We ran DFT (PBEsol) on tetragonal Nb₅WSi₄ (niobium tungsten silicide) (space group P4/mmm, No. 123) and found that its formation energy is -0.30 eV/atom.
In the lab, EuCuAs (hexagonal Ni2In-type, P63/mmc) shows a saturation moment per atom of 2.333 μB (single crystal, in a saturating field, 2 K, vibrating sample magnetometry). When EuCuAs (space group P-62m) is calculated with DFT (PBEsol), the net magnetic moment is 2.31 μB/atom.
We ran DFT (PBEsol) on MgZn4O5 (space group Immm) and found that its volume is 9.7 Å³/atom.
When monoclinic ZrMo₂O₈ (zirconium molybdenum oxide) (space group C2/m, No. 12) (under uniaxial strain of -1.6% in the [001] direction) is calculated with RS-DDH, the calculated smallest direct gap is 4.947 eV.
When monoclinic Pb₇STe₆ (space group C2/m, No. 12) ((001)-plane biaxial strain: -0.5%) is calculated with DFT (PBEsol), the hole mass (harmonic mean over directions) is 0.102 m_e, the energy relative to the unstrained cell is 0.458 meV/atom and the mean in-plane stress, positive in tension is -0.441 GPa.
When rhombohedral IrBO₃ (space group R3̄c, No. 167) is calculated with DFT (PBEsol), the onset of strong absorption (10 per μm) is 1.824 eV, the reflectance at 589 nm is 27.78 %, the refractive index at 589 nm is 3.060, the extinction coefficient at 589 nm is 0.681 and the refractive index at 193 nm is 2.616.
We ran MACE-MPA-0 (machine-learned potential) on orthorhombic Ge₂Si₇C (space group Imm2, No. 44) and found that its shear modulus (Hill average) is 43.76 GPa, its Young's modulus (Hill average) is 112.2 GPa, its Poisson's ratio (Hill average) is 0.282, its Vickers hardness (empirical estimate) is 6.608 GPa, its longitudinal speed of sound in a polycrystal is 6.773 km/s and its transverse speed of sound in a polycrystal is 3.732 km/s.
We ran r2SCAN meta-GGA on LaPd4Al3 (space group C2/m) (-2% biaxial strain in the (0001) plane) and found that its volume is 17.4 Å³/atom.
We ran GAM on monoclinic Sc-Co compound Sc₅Co (space group C2/m, No. 12) ((001)-plane biaxial strain: +1%) and found that its density of states within about 0.2 eV of the Fermi level is 1.342 states/eV per atom.
We ran DFT (PBEsol) on monoclinic Ca₅CrSe₆ (calcium chromium selenide) (space group C2/m, No. 12) and found that its density of states within about 0.4 eV of the Fermi level is 0.226 states/eV per atom, its spin polarisation near the Fermi level is 97.12 % and its largest spin moment on one atom is 3.394 μB.
When BaCuTiH6 (space group F-43m) is calculated with DFT (PBEsol), the formation energy is -0.03 eV/atom.
When rhombohedral InSc₃N₄ (indium scandium nitride) (space group R3m, No. 160) is calculated with DFT (PBEsol), the bulk modulus is 146 GPa.
When tetragonal Fe-Co-Pd compound Fe₉Co₂Pd (space group P4/mmm, No. 123) is calculated with optPBE-vdW, the net magnetic moment is 2.21 μB/atom.
When orthorhombic Rh-Ni-Ag-In compound RhNiAgIn₃ (space group Amm2, No. 38) ((001)-plane biaxial strain: -1%) is calculated with r2SCAN meta-GGA (remark: doubtful), the energy relative to the unstrained cell is 2.177 meV/atom.
We ran vdW-DF-cx on orthorhombic NiSi (nickel silicide) (space group Pmmn, No. 59) (+3.6% [100]/[001] shear strain) and found that its density of states within about 0.2 eV of the Fermi level is 0.281 states/eV per atom and its mean Fermi velocity is 5.825 10⁵ m/s.
We ran r2SCAN meta-GGA on orthorhombic BaYAgSe₃ (barium yttrium silver selenide) (space group Cmcm, No. 63) ((001)-plane biaxial strain: -1%) and found that its energy relative to the unstrained cell is 1.911 meV/atom and its mean in-plane stress, positive in tension is -1.084 GPa.
When rhombohedral Ti₃MoSe₆ (titanium molybdenum selenide) (space group R3̄, No. 148) (in the unit cell of Zr₃MoSe₆) is calculated with DFT (PBEsol), the net magnetic moment is 0.09 μB/atom.
When wolframite-type NiMoO4 (space group P2/c) is calculated with r2SCAN meta-GGA, the density is 5.761 g/cm³, the mean distance to the nearest neighbour is 1.864 Å, the lattice constant a is 4.572 Å, the lattice constant b is 5.668 Å, the lattice constant c is 4.865 Å and the β of the conventional cell is 90.84 °.
When tetragonal BaCdBiF (barium cadmium bismuth fluoride) (space group P4/nmm, No. 129) is calculated with PET-MAD-S 1.6 (machine-learned potential), the formation energy is -1.96 eV/atom.
When hexagonal U-Fe-Sn compound UFeSn (space group P6̄2m, No. 189) is calculated with PET-OMat-S (machine-learned potential), the volume is 19.2 Å³/atom.
When monoclinic SrAg₂Te₂ (strontium silver telluride) (space group C2/c, No. 15) is calculated with HSE06 hybrid DFT, the density is 5.844 g/cm³, the mean distance to the nearest neighbour is 2.866 Å, the lattice constant a is 5.090 Å, the lattice constant b is 17.86 Å, the lattice constant c is 6.995 Å and the β of the conventional cell is 93.58 °.
When cubic TeSe₂ (space group Pa3̄, No. 205) is calculated with EV93, the density of states within about 0.4 eV of the Fermi level is 0.342 states/eV per atom.
When orthorhombic Ag₂GeS₂Te (space group Cmc2₁, No. 36) is calculated with DFT-LDA, the hole mass (harmonic mean over directions) is 0.118 m_e.
We ran DFT (PBEsol) on monoclinic Sn₃Ge₅S₈ (space group Cm, No. 8) (25% unlike-species pairs, Cm ordering) and found that its volume is 20.8 Å³/atom.